Simulation summary

Crystal & Space group & experimental value & Method & Mean atomic volume [Å³/atom] \\
\hline
Zn$_{3}$AsP & I4$_{1}$/acd & - & r2SCAN+rVV10 & 19.0 \\
YbMg$_{2}$Nb$_{6}$O$_{11}$ & P$\bar{3}$m1 & - & DFT-r2SCAN & 12.3 \\
Cs2Ag & P21/m & - & DFT-r2SCAN & 66.0 \\
Si$_{6}$Sb$_{3}$As & R3m & - & HSE06+D3 & 24.1 \\
GeAsH & P3m1 & - & r2SCAN+rVV10 & 20.2 \\
Sn$_{13}$Ge$_{4}$ & Fd$\bar{3}$m & - & DFT-r2SCAN & 36.9 \\
TlGaO2 & I-42d & - & DFT-r2SCAN & 16.0 \\
SrCu$_{6}$O$_{4}$ & Pban & - & r2SCANh & 14.9 \\
Al$_{6}$SiTe$_{3}$O$_{20}$ & Cmmm & - & DFT-r2SCAN & 9.4 \\
CsRb$_{5}$BaSi$_{8}$O$_{20}$ & Pc & - & DFT-r2SCAN & 16.4 \\
Pa$_{2}$PbC & R$\bar{3}$m & - & DFT-r2SCAN & 21.6 \\
Mo2Be2C3 & P63/mmc & - & DFT-r2SCAN & 8.7 \\
Al$_{2}$AsP & P$\bar{4}$m2 & - & r2SCANh & 21.6 \\
Te$_{8}$S & C2 & - & DFT-r2SCAN & 35.7 \\
KAcS$_{2}$ & I4$_{1}$/amd & - & r2SCAN+rVV10 & 29.8 \\
Bi$_{3}$S$_{4}$ & R$\bar{3}$m & - & DFT-r2SCAN & 27.1 \\
ScTiN$_{2}$ & P4/mmm & - & DFT-r2SCAN & 10.3 \\
GaVO$_{4}$ & R3c & - & DFT-r2SCAN & 15.0 \\
AgTaTeO6 & Pna21 & - & DFT-r2SCAN & 13.0 \\
AgHCl$_{2}$ & R3m & - & r2SCAN+rVV10 & 21.6 \\
Li$_{3}$GaF$_{6}$ & P2$_{1}$/c & Li3GaF6 (C2/c): volume 10.22 Å³/atom (293 K, diffraction) & r2SCAN+D4 & 9.4 \\
DyCu4Ag intermetallic & F-43m, cubic & - & DFT-PBEsol & 14.4 \\
MoB$_{4}$ & P6$_{3}$/mmc & - & DFT-r2SCAN & 8.2 \\
Li$_{4}$PdPt & P6/mmm & - & DFT-PBEsol & 13.3 \\